First-principles data

[SevenNet-0 (machine-learned potential)] hafnium(IV) silicate (HfSiO4) (C2/m): volume = 12 Å³ per atom; vs experiment: HfSiO4 (I41/amd): volume 10.73 Å³/atom (diffraction)
[r2SCAN] TaNbAsP (Imm2), (001)-plane biaxial strain: +1.5%: volume = 17 Å³ per atom
[SevenNet-l3i5 (machine-learned potential)] sodium sulfhydrate (NaSH) (Pbcm): volume = 17 Å³ per atom
[PBEsol] Ni2GeSi (Pmn2_1): volume = 12 Å³ per atom
[r2SCAN] WMoO6 (P4/nmm), (001)-plane biaxial strain: -1%: volume = 14 Å³ per atom
[PET-OMat-S (machine-learned potential)] magnesium thiochromite (MgCr2S4) (Fd-3m): volume = 19 Å³ per atom
[r2SCAN] cubic Laves phase NaAu2: volume = 21 Å³ per atom; vs experiment: volume 20.16 Å³/atom (diffraction)
[r2SCAN] Sr2TiLaO6 (Fm-3m): volume = 15 Å³ per atom